Crystal & Symmetry & Case & Theory & Remark & Result & observed \\
\hline
Al$_{2}$Ga$_{4}$P$_{3}$Sb$_{3}$ & #115 & ordered P-4m2 structure with 22% unlike-atom pairs & HSE06 & doubtful: it includes the strain energy of another functional's geometry & relative energy vs. the P-4m2 ordering with 44% heteroatomic pairs -0.957 meV per atom & - \\
Mg3In2GeO8 & Cm & - & HSE06@PBE & - & computed direct gap E$_{g}$,dir 3.568 eV & - \\
WO$_{3}$ & #221 & - & PET-MAD-S 1.6 (machine-learned potential) & - & arithmetic mean of the Voigt and Reuss shear moduli 118.2 GPa; VRH Young's modulus 301.0 GPa; E − E(P6/mmm) 2.75 meV per atom; Hill-averaged Poisson ratio 0.273; polycrystalline longitudinal sound velocity 7.329 km/s; transverse acoustic velocity v$_{T}$ in polycrystalline form 4.098 km/s & - \\
Ti$_{3}$HfO$_{8}$ & #65 & (100) in-plane biaxial strain of +1.5% & r2SCAN & - & maximum first-shell Ti–neighbour separation r$_{max}$ 2.053 Å; out-of-plane strain normal to (100) -0.627 % & - \\
K2PdPbO4 & I-4m2 & on the lattice of Ag2PdPbO4 & PBEsol & - & N(E) within ~0.2 eV of E$_{F}$ 0.287 states/eV per atom & - \\
CoPdSi$_{4}$ & #123 & ε$_{biax}$ = +2.25% in the (001) plane, all other strains zero & PET-OMAD-S (machine-learned potential) & without LO-TO splitting & maximum zone-center phonon frequency (no LO-TO splitting) 361 cm-1 & - \\
BiSb3Te6 & - & sheet & PBE & - & electron affinity (EA) 4.42 eV & - \\
antifluorite Mg2Ge & Fm-3m & at 3 GPa & GLLB-SC & - & hole conductivity effective mass (directional harmonic mean) 0.225 m_e & Mg2Ge (Fm-3m) at ambient pressure: hole mass 0.31 m_e (quoted in a review) \\
CdHgBiF & P-6m2 & - & revTPSS & - & computed E$_{gap}$ 0.00 eV & - \\
VWC$_{2}$ & #25 & (001) in-plane biaxial strain of +3% & PBEsol & - & maximum first-shell C–neighbour separation r$_{max}$ 2.200 Å; out-of-plane strain normal to (001) -2.152 % & - \\
Ba2CuS3 & P-6 & on the lattice of Ba2CuSe3 & PBE & - & net spin moment 0.17 μB/atom & - \\
MgGeSb$_{2}$ & #160 & constrained to the MgSnSb$_{2}$ lattice & r2SCAN & - & N(E) within ~0.2 eV of E$_{F}$ 0.324 states/eV per atom; average v$_{F}$ 3.218 10⁵ m/s & - \\
BiSnSbS$_{4}$ & #119 & - & PET-OMAD-S (machine-learned potential) & - & formation energy -0.30 eV atom⁻¹ & - \\
InSbSe$_{3}$ & #160 & (0001) in-plane biaxial strain of +0.75% & LDA & - & electron band mass 0.28 m_e & - \\
MnFeNi6 & P4/mmm & +3% uniaxial strain along [001], other dimensions held & SevenNet-0 (machine-learned potential) & - & strain energy 6.621 meV per atom; stress along the uniaxial loading direction (positive for tension) 6.289 GPa & - \\
HfSSe & #160 & under uniaxial strain of +2% in the [1-100] direction, other dimensions fixed & PBE+D3(BJ) & - & electron band mass 0.28 m_e & - \\